First-principles data

| crystal | space group | case | functional | remark | volume [Å³ per atom] | lab value |
|---|---|---|---|---|---|---|
| ordered MgZr₀.₅Ti₀.₅O₃ | No. 123 | - | SevenNet-0 (machine-learned potential) | - | 12.7 | - |
| cubic K2TeCl6 | Fm-3m | - | PET-OMat-S (machine-learned potential) | - | 31.1 | volume 28.96 Å³/atom (diffraction) |
| Tl₆TeO₆ | No. 148 | - | GGA-PBE | - | 23.5 | - |
| ordered W₀.₇₅Mo₀.₂₅S₀.₅Se₁.₅ | No. 156 | - | GFN1-xTB (tight binding) | doubtful: it relaxed to a cell whose proportions differ from the given one's by over 8% | 18.5 | - |
| L21 Ni₂ZnGe | - | at 1.5 GPa | PET-OMat-S (machine-learned potential) | - | 12.1 | - |
| Mo4Se7Te | Cm | +1% uniaxial strain along [001] | r²SCAN+D3(BJ) | - | 21.2 | - |
| SrPbZr₂O₆ | No. 121 | +3% biaxial strain in the (001) plane | GGA-PBEsol | - | 14.4 | - |
| Sr₂RhO₄ | No. 139 | - | SevenNet-l3i5 (machine-learned potential) | - | 14.2 | - |
| ordered Ga₀.₇₅Al₀.₂₅N | No. 215 | - | GFN1-xTB (tight binding) | - | 12.8 | - |
| zinc-blende GeC | No. 216 | - | LDA | - | 11.8 | - |
| CuAuO₂ | No. 166 | - | RPBE | - | 15.3 | - |
| W₂MoS₉ | No. 65 | at 4.5 GPa | PET-OMAD-S (machine-learned potential) | - | 25.5 | - |
| SnSi3O8 | C2 | - | SevenNet-l3i5+D3(BJ) (machine-learned potential) | - | 14.7 | - |
| Pt2Ni2SiGe3 | Pm | +3% biaxial strain in the (010) plane | GGA-PBEsol | - | 14.7 | - |
| ordered CdS₀.₅Se₀.₅ | No. 160 | +1.5% biaxial strain in the (0001) plane | SevenNet-l3i5 (machine-learned potential) | - | 28.5 | - |
| Zr₃C₂ | No. 194 | - | GGA-PBEsol | - | 15.4 | - |
| WReSe₄ | No. 11 | - | optB88-vdW | - | 21.7 | - |
| AlCoPtNi | No. 47 | -2% uniaxial strain along [001] | GGA-PBEsol | - | 12.2 | - |
| InPb₃ | No. 225 | - | GGA-PBE | - | 31.1 | - |
| Ti₃C₂Ge MAX phase | - | -1.2% biaxial strain in the (0001) plane | GGA-PBE | - | 12.2 | - |
| HfZr₂SnS₈ | No. 12 | -3% biaxial strain in the (001) plane | PET-OMAD-S+D3(BJ) (machine-learned potential) | - | 20.4 | - |
| zinc-blende InP | No. 216 | - | AM05 | - | 25.9 | volume 25.03 Å³/atom (diffraction) |
| CsCl-type PtAl | - | -1.5% biaxial strain in the (001) plane | GGA-PBE | - | 14.7 | - |
| Hf₂CS MAX phase | No. 194 | - | MACE-MPA-0 (machine-learned potential) | - | 14.9 | - |
| SnHfMoSe6 | P3m1 | - | rev-vdW-DF2 | - | 23.7 | - |
| K₂Se₃ | No. 36 | - | SevenNet-l3i5 (machine-learned potential) | - | 32.2 | volume 30.89 Å³/atom (diffraction) |
| CoTiF6 | Fm-3m | -3% biaxial strain in the (001) plane | GGA-PBEsol | not the ground state | 13.6 | - |
| ordered Zr₀.₂Ti₀.₈N | No. 71 | - | PET-OMAD-S (machine-learned potential) | - | 9.8 | - |
| ordered CdGe₀.₅Si₀.₅O₃ | No. 146 | +2.4% uniaxial strain along [0001] | PET-OMat-S (machine-learned potential) | - | 11.5 | - |
| La₄PO₄Cl | No. 12 | - | GGA-PBE | - | 20.8 | - |
| ordered CdSe₀.₂₅Te₀.₇₅ | No. 25 | -3% biaxial strain in the (100) plane | GGA-PBEsol | - | 31.6 | - |
| Mn₂SbBi | No. 187 | - | PET-OMat-S (machine-learned potential) | - | 22.0 | - |